Calculated properties

Ca2 Cu1 O3 in Immm, No. 71, +1% [001] uniaxial strain by DFT-HSE06 => density of states within about 0.2 eV of the Fermi level 0.089 states/eV per atom, energy relative to the unstrained cell 0.752 meV/atom, uniaxial stress, positive in tension 1.912 GPa
Hf2 Sn3 W1 in R-3m, No. 166 by r2SCAN+SOC => density of states within about 0.2 eV of the Fermi level 0.821 states/eV per atom
Cu2HgGeTeSSe2 in P1 by DFT-PBEsol => density of states within about 0.2 eV of the Fermi level 0.066 states/eV per atom
Co1 Ge1 Ir1 Mn1 in F-43m, No. 216, pressurized to 12 GPa by DFT (LDA) => density of states within about 0.2 eV of the Fermi level 0.561 states/eV per atom, mean Fermi velocity 3.184 10⁵ m/s, spin polarisation near the Fermi level -10.03 %, largest spin moment on one atom 3.147 μB
HfZr2Cu in P4/mmm by DFT-HSE06 => density of states within about 0.2 eV of the Fermi level 0.577 states/eV per atom, mean Fermi velocity 3.186 10⁵ m/s, shear modulus (Hill average) 54.99 GPa, Young's modulus (Hill average) 140.6 GPa, elastic constant C11 185.3 GPa, elastic constant C12 55.34 GPa
Ta4CuAu2 in Cmmm, on the lattice of Ta4CuNi2 by DFT-HSE06 => density of states within about 0.2 eV of the Fermi level 0.452 states/eV per atom
C1 Ge4 Si1 in P3m1, No. 156, +2.25% [1-100] uniaxial strain by DFT-PBEsol => density of states within about 0.2 eV of the Fermi level 0.091 states/eV per atom, energy relative to the unstrained cell 3.732 meV/atom, uniaxial stress, positive in tension 2.835 GPa
Y2Ga in I4/mmm by DFT-HSE06 => density of states within about 0.2 eV of the Fermi level 0.654 states/eV per atom, mean Fermi velocity 3.871 10⁵ m/s, shear modulus (Hill average) 36.17 GPa, Young's modulus (Hill average) 89.14 GPa, elastic constant C11 101.5 GPa, elastic constant C12 18.84 GPa
L12 Pt$_{3}$Ag, biaxially strained by +0.8% in the (001) plane by DFT-HSE06 (remark: doubtful) => density of states within about 0.2 eV of the Fermi level 0.643 states/eV per atom
Ag3 Ge1 Zr2 in Pmm2, No. 25 by DFT-PBEsol => density of states within about 0.2 eV of the Fermi level 0.400 states/eV per atom, shear modulus (Hill average) 41.98 GPa, Young's modulus (Hill average) 113.4 GPa, Poisson's ratio (Hill average) 0.350, longitudinal speed of sound in a polycrystal 4.514 km/s, transverse speed of sound in a polycrystal 2.167 km/s
Ca1 In1 Li2 S4 in I-42m, No. 121 by DFT-HSE06 => density of states within about 0.2 eV of the Fermi level 0.628 states/eV per atom
omega-Fe in P6/mmm by DFT-PBEsol (remark: doubtful) => density of states within about 0.2 eV of the Fermi level 1.085 states/eV per atom, mean Fermi velocity 2.893 10⁵ m/s, spin polarisation near the Fermi level 29.48 %, largest spin moment on one atom 1.299 μB [lab value: Fe (γ (fcc)): ordered moment 0.7 μB (for Fe, precipitates in fcc copper, 1.5-4.6 K, neutron diffraction)]
Ag2 Cu1 Si1 Te4 in I-42m, No. 121, +1% [001] uniaxial strain by DFT-r2SCAN => density of states within about 0.2 eV of the Fermi level 0.485 states/eV per atom, energy relative to the unstrained cell 0.215 meV/atom, uniaxial stress, positive in tension 0.330 GPa
Al2 Fe7 in P-3m1, No. 164 by optB88-vdW => density of states within about 0.2 eV of the Fermi level 0.856 states/eV per atom, spin polarisation near the Fermi level -21.92 %, largest spin moment on one atom 2.336 μB
Rh2ZnIn in P4/mmm, -2% biaxial strain in the (110) plane by DFT (LDA) => density of states within about 0.2 eV of the Fermi level 0.320 states/eV per atom, mean Fermi velocity 6.077 10⁵ m/s
rock-salt ZrC by DFT-PBEsol => density of states within about 0.2 eV of the Fermi level 0.153 states/eV per atom, mean Fermi velocity 5.575 10⁵ m/s, shear modulus (Hill average) 171.1 GPa, Young's modulus (Hill average) 413.5 GPa, elastic constant C11 499.3 GPa, elastic constant C12 105.2 GPa [lab value: shear modulus 172 GPa (single crystal, 298 K, carbon-deficient, C/Zr 0.94-0.89), Young's modulus 400 GPa (ceramic, typical value), C11 470 GPa (roughly, at room temperature, from phonon dispersion curves), C12 98.7 GPa (single crystal, 298 K, carbon-deficient, ZrC0.89 to ZrC0.94)]
Ba2 Cu1 Ir1 in R3m, No. 160 by DFT (LDA) => density of states within about 0.2 eV of the Fermi level 0.426 states/eV per atom
N1 Ta1 in Pm-3m, No. 221 by DFT-PBEsol => density of states within about 0.2 eV of the Fermi level 0.719 states/eV per atom, Drude plasma energy (mean over directions) 4.929 eV, resistivity times mean free path, ρλ (mean over directions) 8.228 10⁻¹⁶ Ω m²
Ba2TiMnSe6 in P-3m1 by DFT-r2SCAN (remark: not the ground state) => density of states within about 0.2 eV of the Fermi level 0.219 states/eV per atom, spin polarisation near the Fermi level 45.55 %, largest spin moment on one atom 3.294 μB
Au1 Ni1 Rh4 in P4/mmm, No. 123 by PBEsol+SOC => density of states within about 0.2 eV of the Fermi level 1.643 states/eV per atom
Pt2 S2 Te4 Zr1 in P3m1, No. 156, pressurized to 1.5 GPa by rVV10 => density of states within about 0.2 eV of the Fermi level 0.462 states/eV per atom
Al2 Nb1 Ru4 Ti1 in P4/mmm, No. 123 by DFT-PBEsol => density of states within about 0.2 eV of the Fermi level 0.622 states/eV per atom, shear modulus (Hill average) 110.3 GPa, Young's modulus (Hill average) 286.5 GPa, elastic constant C11 383.3 GPa, elastic constant C12 165.3 GPa, elastic constant C13 164.9 GPa
Ag5 Ti1 in P4/mmm, No. 123, lattice fixed to that of HfAg$_{5}$ by DFT-HSE06 => density of states within about 0.2 eV of the Fermi level 0.353 states/eV per atom, spin polarisation near the Fermi level 8.47 %, largest spin moment on one atom 1.210 μB
Co2RhAl3 in P4/mmm by DFT-HSE06 => density of states within about 0.2 eV of the Fermi level 0.222 states/eV per atom, spin polarisation near the Fermi level 20.67 %, largest spin moment on one atom 0.842 μB
Al1 Co2 Ta1 in Fm-3m, No. 225, biaxially strained by -2.25% in the (001) plane by DFT-r2SCAN => density of states within about 0.2 eV of the Fermi level 0.205 states/eV per atom, mean Fermi velocity 4.760 10⁵ m/s, spin polarisation near the Fermi level 100 %, largest spin moment on one atom 1.151 μB, energy relative to the unstrained cell 14.24 meV/atom, mean in-plane stress, positive in tension -7.896 GPa [lab value: unstrained Al1 Co2 Ta1 (Fm-3m): ordered moment 0.75 μB (for Co)]
HfCo2Ga in Fm-3m, -3% uniaxial strain along [111] by revTPSS => density of states within about 0.2 eV of the Fermi level 0.348 states/eV per atom, mean Fermi velocity 3.909 10⁵ m/s, spin polarisation near the Fermi level 91.83 %, largest spin moment on one atom 0.607 μB
Al1 Ga3 N3 Sb1 in Cm, No. 8 by DFT (LDA) => density of states within about 0.2 eV of the Fermi level 0.048 states/eV per atom
FeB-type TiSi, biaxially strained by -0.8% in the (100) plane by WC => density of states within about 0.2 eV of the Fermi level 0.310 states/eV per atom
Ag1 La2 Rh2 in P2/m, No. 10, biaxially strained by -1.2% in the (001) plane by r2SCAN+SOC => density of states within about 0.2 eV of the Fermi level 0.508 states/eV per atom
Mg4 Sc1 Sr1 in F-43m, No. 216 by AM05 => density of states within about 0.2 eV of the Fermi level 0.885 states/eV per atom
P1 Sc2 Sn1 in Cmcm, No. 63 by DFT-PBEsol => density of states within about 0.2 eV of the Fermi level 0.395 states/eV per atom, shear modulus (Hill average) 48.68 GPa, Young's modulus (Hill average) 122.9 GPa, Poisson's ratio (Hill average) 0.262, longitudinal speed of sound in a polycrystal 5.614 km/s, transverse speed of sound in a polycrystal 3.187 km/s
Co1 Fe1 Ni2 in P4/mmm, No. 123, +2% (001) biaxial strain, out-of-plane dimension fixed by DFT-r2SCAN => density of states within about 0.2 eV of the Fermi level 0.647 states/eV per atom, mean Fermi velocity 3.759 10⁵ m/s, spin polarisation near the Fermi level -55.29 %, largest spin moment on one atom 3.099 μB, energy relative to the unstrained cell 12.15 meV/atom, mean in-plane stress, positive in tension 8.260 GPa